Simulation summary

Mg3SeS2 (space group Cc) was studied in r2SCAN, where its a-axis lattice thermal conductivity at 300 K (r2SCAN, phonon BTE) equals 14.30 W m⁻¹ K⁻¹, its b-axis κl at T = 300 K obtained by solving the BTE with the r²SCAN functional equals 12.12 W m⁻¹ K⁻¹, its κL along c at 300 K (r2SCAN-BTE) equals 14.34 W m⁻¹ K⁻¹, its κ-weighted median phonon MFP (r2SCAN, BTE, 300 K) equals 105.2 nm, its mean κ_lat at 300 K with no phonon–isotope scattering (r2SCAN phonon BTE) equals 14.10 W m⁻¹ K⁻¹ and its proportion of heat-carrying phonon scattering due to four-phonon interactions in an r2SCAN BTE calculation at 300 K equals 8.3 %.

Within r2SCAN, a (011) slab of Sr3P14 (space group P2_1/c) is found to have a surface formation energy of 0.33 J/m².

Sr2PdAl2 (space group C2/c) was studied in r2SCAN, where its modulus of rigidity (G) equals 21 GPa and its Young's modulus E equals 54 GPa.

Y2Rh3In (space group R-3m) was studied in r²SCAN, from the Fermi surface, where its mean intraband plasma frequency equals 3.78 eV.

Within r2SCAN, a (20-1) slab of AgCuTiTe3 (space group C2/m) is found to have an ionisation energy of 5.04 eV.

Within r2SCAN, Rh4ZnSi2 (space group I4/mmm) is found to have a modulus of rigidity (G) of 90 GPa and a Young's modulus E of 237 GPa.

Within derived from AMSET without the carriers' screening of phonons (r²SCAN's bands fitted to HSE06's, with spin-orbit coupling), and from the phonons' Boltzmann equation (r²SCAN+rVV10), Zn2TeSe (space group R3m) is found to have a figure of merit zT at 600 K and optimal hole doping, with κl scaled from its 300 K value of 0.081.

PrNiAs (space group P6_3/mmc) was studied in r2SCAN, where its r2SCAN plasma frequency equals 2.76 eV, its line resistivity at 8 nm linewidth and 300 K (square cross-section, r2SCAN) equals 61.3 uOhm cm, its phonon-limited resistivity at 77 K from the Ziman formula (r2SCAN) equals 8.79 uOhm cm, its Drude mean free time of electrons at 300 K from the r2SCAN functional equals 13.1 fs, its temperature coefficient of resistivity (TCR) due to electron-phonon scattering at 300 K equals 0.354 % per K and its ρ_max/ρ_min over crystal directions in r2SCAN equals 2.32.

Sc3InS6 (space group R3) was studied in HSE06, where its theoretical band gap equals 2.39 eV.

Within r²SCAN+rVV10, Ba3SbBO3 (space group P63/mmc) is found to have a formation energy of -2.57 eV/atom.

Within strained cells' stresses (r²SCAN+rVV10), CdGaSbTe (space group Pca2_1) (temperature: 600, bands: hse06, carriers: holes, doping: 19) is found to have a longitudinal modulus M passed to AMSET of 76 GPa.

CuZr4S8 (space group P3m1) was studied in r2SCAN, where its polarised reflectance contrast ΔR at 633 nm equals 5 points, its average interband ε2 from 800 to 2500 nm equals 0.2, its volume-normalized absorption cross-section of a small spherical particle in water, averaged over λ = 700–1350 nm equals 0.58 μm² per μm³ and its volume-normalized absorption cross-section of a small spherical particle in water, averaged over λ = 400–700 nm equals 10.6 μm² per μm³.

Within perturbation theory (r²SCAN), AlTaO4 (space group C2/m) is found to have an ε∞ (AMSET input) of 3.7.

Within PBEsol, a (001) slab of Ca3LaGe2 (space group Pmc2_1) is found to have a surface formation energy of 0.78 J/m².

GdScO3 (space group Pnma) was studied in hybrid HSE06, Reuss's bound at 300 K, where its Reuss bound on the bulk modulus at 300 K calculated with the HSE06 hybrid functional equals 167.5 GPa.

alpha-MnMoO4 was studied in r²SCANh, where its formation energy equals -2.16 eV/atom. Experimentally, MnMoO4 (C2/m) has a formation enthalpy of -1190 kJ/mol (298 K, thermochemical tables).

Within PBEsol, Sc5P4Se (space group I4/m) is found to have a 300 K nanowire resistivity for a square cross section 8 nm on a side of 28.8 uOhm cm.

AlSiP (space group P3m1) (temperature: 600, bands: hse06, carriers: electrons, doping: 19) was studied in AMSET without the carriers' screening of phonons (r²SCAN's bands fitted to HSE06's, with spin-orbit coupling), where its AMSET-predicted Seebeck coefficient α at 600 K for 10¹⁹ cm⁻³ electron doping equals -378 μV K⁻¹, its (S²σ)_max (n-type, T = 600 K, AMSET) equals 40.9 μW/(cm K²), its maximum n-type power factor along the best axis at 600 K (AMSET) equals 41.4 μW/(cm K²), its n-type power factor anisotropy at 600 K (AMSET, best-axis peak over worst-axis value at the same doping) equals 1.0 and its maximum figure of merit zT under electron doping at 600 K using an assumed lattice thermal conductivity equals 1.32.

Ba2AuCd5 (space group Amm2) was studied in r²SCAN, with independent particles, where its k_film(248 nm) equals 1.85 and its film n at 248 nm equals 0.94.

Within phonons alone in r²SCAN, at 300 K, Ti3InC2 MAX phase is found to have an electron mean free path λ at 300 K (r2SCAN, with any SOC correction) of 14.4 nm and a ρph(300 K) from r2SCAN with any SOC correction of 14.20 uOhm cm.

Within r2SCAN, a (20-1) slab of Ba2Tm2Zn8O13 (space group Cm) is found to have a surface formation energy of 1.06 J/m².

Within r²SCAN, quasi-harmonic to first order, SrPrCoO4 (space group I4mm) is found to have a r²SCAN orientation-averaged coefficient of linear thermal expansion at 300 K of 9.4 ×10⁻⁶ K⁻¹, a r²SCAN mean coefficient of linear thermal expansion (CLTE) between 300 and 1000 K of 10.8 ×10⁻⁶ K⁻¹, a mode-averaged Grüneisen parameter at 300 K calculated with the r²SCAN functional of 1.71 and an αV BT (300 K, r²SCAN) of 4.56 MPa/K.

A (21-31) slab of SrPd3Zn2 (space group P6/mmm) was studied in r2SCAN, where its work function equals 3.68 eV.

Co (space group Fm-3m) (treated as non-magnetic) was studied in r2SCAN, where its atomic volume equals 9.9 Å³/atom. Experiment gives Co (Fm-3m) a volume of 11.13 Å³/atom (diffraction).

Bi4MgTe7 (space group P-3m1) was studied in r2SCAN, where its theoretical Kane energy at the minimum direct band gap equals 0.35 eV.

Within HSE06, RbAg2AsS4 (space group I222) is found to have a theoretical smallest direct gap of 2.12 eV, a theoretical band gap with SOC of 1.97 eV, a ρ of 3.98 g/cm^3 and an energy relative to competing phases of -10 meV per atom.

Within r2SCAN, a (210) slab of α′-FeCo is found to have a work function of 4.34 eV.

Within r²SCAN+rVV10, Sr5Si2Bi (space group I4/mcm) is found to have a theoretical band gap of 0.00 eV.

Within r²SCAN+rVV10, V2O3(OH)2 (space group C2/m) is found to have an atomic volume of 9.4 Å³/atom.

Within r2SCAN, the (100) surface of V3Sn (space group Pm-3n) is found to have a surface formation energy of 1.94 J/m².

Zr2Mn3Ni (space group P6_3/mmc) (double counting: fixed, bands: r2scan, kelvin: 600) was studied in r²SCAN+DMFT at 600 K with a fixed double counting, where its relative change in resistivity for a tenfold reduction in the assumed scattering rate equals 9 % and its paramagnetic DMFT electronic thermal conductivity at 600 K equals 12.3 W m⁻¹ K⁻¹.

Within r²SCAN+rVV10, a (102) slab of Ti3NbO8 (space group P2/m) is found to have a work function of 4.91 eV.